| Compound | Symmetry | System | Method | Remark | Result | experiment |
|---|---|---|---|---|---|---|
| Mg2Cd3TeS4 | Cm | - | the RPA on the volume (on r2SCAN's orbitals) | - | volume in the random-phase approximation 25.47 Å3/atom | - |
| NaSbSe₂ | R-3m, #166 | - | r2SCAN | - | bulk elastic modulus 40 GPa | - |
| Fe₇Si₄O₁₆ | P2₁/c, #14 | - | r2SCAN+U | - | enthalpy of formation -2.25 eV atom⁻¹ | - |
| orthorhombic BaCl2 | Pnma | (011) surface | r2SCAN | - | ionization potential 7.31 eV | - |
| CaSc₂Te₄ | P2/m, #10 | (111) surface plane | r2SCAN+rVV10 | - | ionization potential 5.11 eV | - |
| CaAgBi | P63mc | - | AFQMC on cohesion (with the RPA's size correction) | - | cohesive energy from auxiliary-field quantum Monte Carlo 2.99 eV atom⁻¹; correlation share of E_coh 56 % | - |
| Ti3C2S | P63/mmc | - | the RPA on formation and cohesion (on r2SCAN's orbitals) | from hcp Ti | energy of formation from the elements within the RPA -1.22 eV atom⁻¹ | - |
| RbNaPbO₃ | C2/c, #15 | - | HSEsol | - | enthalpy of formation -1.25 eV atom⁻¹ | - |
| In5P3S3 | Cm | - | r2SCAN+rVV10 | - | net magnetization 0.00 μ_B/atom | - |
| NaBeAsO₄ | I-4, #82 | - | AFQMC on cohesion (against r2SCAN) | - | change in cohesive energy on going from DFT to auxiliary-field QMC 0.01 eV atom⁻¹ | - |
| ZrCoGa | P-62m, #189 | - | r2SCAN | - | enthalpy of formation -0.53 eV atom⁻¹ | - |
| IrPS | P2₁3, #198 | - | HSE06 | - | calculated Eg 2.68 eV | - |
| Ca₆VO₈ | Fm-3m, #225 | - | HSE06 | - | calculated direct band gap 3.04 eV; density ρ 3.36 g/cm³; formation energy ΔEcp relative to the most competing phases 21 meV/atom | - |
| Rb₂PbS₂ | P2₁/c, #14 | - | r2SCANh | - | calculated Eg 2.43 eV | - |
| ZrIr | Cmcm | (151) surface | r2SCAN | - | surface energy σ 1.90 J m-2 | - |
| SnIrO₄ | Cmmm, #65 | - | r2SCAN | - | largest local moment 0.42 μB; magnetization 0.00 T; absolute value of the spin polarization at EF 0.00 %; energy by which FM order is favored over the best competing order -6 meV per magnetic atom | - |
| FeCo₂Al₄ | I4/mmm, #139 | - | r2SCAN | - | net magnetization 0.03 μ_B/atom | - |
| Ni2Rh7 | P-31m | (10-10) surface | r2SCAN | - | surface energy σ 2.45 J m-2 | - |
| anti-K2NiF4-type Ba₄Bi₂O | - | gap: HSE06, wavelength: 589, thickness: 500 | an independent-particle absorption spectrum with spin-orbit coupling (r2SCAN, with HSE06's shift) | - | calculated optical absorption edge minus bandgap (with SOC) 0.09 eV; real part of the complex refractive index at 589 nm including spin-orbit effects 3.35; SOC-included refractive-index anisotropy Δn at 589 nm 0.312 | - |
| BaZnF₄ | Cmc2₁, #36 | - | HSE06 | - | calculated Eg 7.14 eV | - |
| Sr₂ScRuO₆ | P-1, #2 | - | r2SCAN | - | enthalpy of formation -2.77 eV atom⁻¹ | - |
| AgTe₂ | Pa-3, #205 | - | r2SCAN+rVV10 | - | density ρ 7.15 g/cm³; formation energy ΔEcp relative to the most competing phases 10 meV/atom; cohesive energy Ec 2.76 eV atom⁻¹; density of states at the Fermi energy 0.59 per eV per atom | - |
| Rb₂TeSe₄ | C2/m, #12 | - | r2SCAN+rVV10 | - | density ρ 4.57 g/cm³; formation energy ΔEcp relative to the most competing phases -26 meV/atom; cohesive energy Ec 2.89 eV atom⁻¹ | - |
| As2TeSe2 | C2/m | - | diffusion Monte Carlo on cohesion (with LDA's fixed nodes) | - | diffusion Monte Carlo cohesive energy 2.673 eV atom⁻¹ | - |
| Zr₅Bi | R32, #155 | (11-20) surface plane | r2SCAN | - | surface energy σ 1.42 J m-2 | - |
| ZrTiSb | I4/mmm, #139 | spin polarization neglected | r2SCAN | - | modulus of rigidity (G) 51.2 GPa; Young's modulus (Y) 135 GPa | - |
| half-Heusler ZrIrSb | - | - | r2SCAN | - | piezoelectric coefficient e33 along the direction of its maximum 0.29 C/m2; largest d33 over all crystal orientations 1.8 pC/N; piezoelectric voltage coefficient g33 along the direction of its maximum 9.9 mV m/N; highest piezoelectric charge constant in shear 3.2 pC/N; hydrostatic piezoelectric coefficient dh 0.0 pC/N; maximum electromechanical coupling coefficient k_t² 0.2 % | - |
| Mo₂MnB₂ | P4/mbm, #127 | (210) surface plane | r2SCAN | - | electron work function 4.56 eV | - |
| Ba2ZnMoO6 | Fm-3m | - | AFQMC on the volume (with the RPA's size correction) | - | bulk modulus K calculated with AFQMC 152.1 GPa; AFQMC atomic volume 13.30 Å3/atom; AFQMC volume correction -0.3 % | - |
| Li₂WO₄-IV | - | - | r2SCAN | - | average volume per atom 10.3 Å3/atom | volume = 10.36 Å³/atom (diffraction) |
| MAX-phase V₂GaC | - | - | r2SCAN | - | enthalpy of formation -0.59 eV atom⁻¹ | - |
| spinel Fe₂GeO₄ | - | - | r2SCAN+U | - | energy gain ΔE of the lowest spin order identified, collinear or noncollinear, vs. the candidate's own order 0.0 meV per magnetic atom; stabilisation energy of non-collinear magnetic order at fixed crystal structure 0.0 meV per magnetic atom; stabilisation energy of non-collinear magnetic order with respect to the lowest-energy collinear order 0.0 meV per magnetic atom; stabilisation energy of non-coplanar magnetic order with respect to the lowest-energy planar or collinear order 0.0 meV per magnetic atom; energy of the FM state above the lowest magnetic order (collinear or noncollinear) 3 meV per magnetic atom; μ₀M (noncollinearity allowed) 0.00 T | - |